With PBEsol, we obtain for LiIn3 (Pm-3m, #221) (remark: doubtful: two programs disagree under PBEsol) a resistivity ρ at 300 K of 8.9 micro-ohm cm. With PBEsol, we obtain for InAg2F5 (Immm, #71) (remark: without LO-TO splitting) an ω_max(Γ) of 564 cm^-1. With PET-OMat-S (machine-learned potential), we obtain for SnGe5Si2 (P3m1) (remark: metallic, and in good metals electrons carry most of the heat; the lattice part leaves out scattering by electrons, so may be too high) a mean phonon thermal conductivity κph at a temperature of 300 K of 19.18 W m⁻¹ K⁻¹, a basal-plane (⊥ c) lattice thermal conductivity at room temperature of 22.95 W m⁻¹ K⁻¹, a lattice thermal conductivity κL along c at room temperature of 11.63 W m⁻¹ K⁻¹ and an isotopically pure lattice thermal conductivity κ_pure at room temperature, averaged over x, y and z of 20.99 W m⁻¹ K⁻¹. Calculations on SnAlAg2Ba (Imm2, #44) with LDA yield an average DOS within approximately ±0.2 eV of the Fermi level of 0.475 states/eV per atom. Calculations on PtSi (P4/nmm, #129) with LDA yield a ΔHf of -0.68 eV/atom. Experimentally, PtSi (Pnma) has a formation enthalpy of -120 kJ/mol (298.15 K). With r²SCAN, we obtain for ordered Ge0.125Si0.875 (R3, #146) (same cell size and shape as SnSi7) an average DOS within approximately ±0.2 eV of the Fermi level of 0.041 states/eV per atom. With PBEsol, we obtain for Ga2InAlO4F4 (Amm2, #38) a transverse elastic wave velocity in the polycrystal of 3.200 km s⁻¹ and an elastic-constant Debye temperature TD of 464.6 K. Calculations on TiNbIn (I4mm) with PET-OMat-S (machine-learned potential) yield a softest optical mode frequency at q = 0 (negative if unstable) of 159.5 cm^-1. With HSE06, we obtain for Ca5SrO6 (C2/m, #12) (biaxial ε∥ = -0.5%, (001) plane) a calculated minimum direct energy gap of 5.472 eV. With optB86b-vdW, we obtain for Be2MgSe2S (Cc, #9) a ΔHf of -1.07 eV/atom. Calculations on ScMnNiRh (Pmmm) with HSE12s yield a net magnetization of 1.27 μB per atom. Calculations on PtRbCsH2 (R3m, #160) with HSE06 yield a length of lattice vector a of 5.419 Å, a length of lattice vector c of 18.25 Å, a crystal density of 4.460 g/cc and an average nearest-neighbor distance of 2.186 Å. Calculations on In2B3As2Sb3 (Imm2, #44) with PET-MAD-S 1.6 (machine-learned potential) (remark: without LO-TO splitting) yield an ω_max(Γ) of 571 cm^-1. Calculations on PdNiRh4La2B2 (I4/mmm, #139) (uniaxial strain ∥ [001]: +1.5%) with PBEsol (remark: without LO-TO splitting) yield an ω_max(Γ) of 616 cm^-1. Calculations on Mn2Mg2SeTe3 (P-4m2, #115) with HSE06 (remark: not the ground state) yield a V/N of 31.5 Å^3/atom. Calculations on Ni2Re (Cmcm, #63) with CHGNet 0.3.0 (machine-learned potential) yield a softest optical mode frequency at q = 0 (negative if unstable) of 102.7 cm^-1.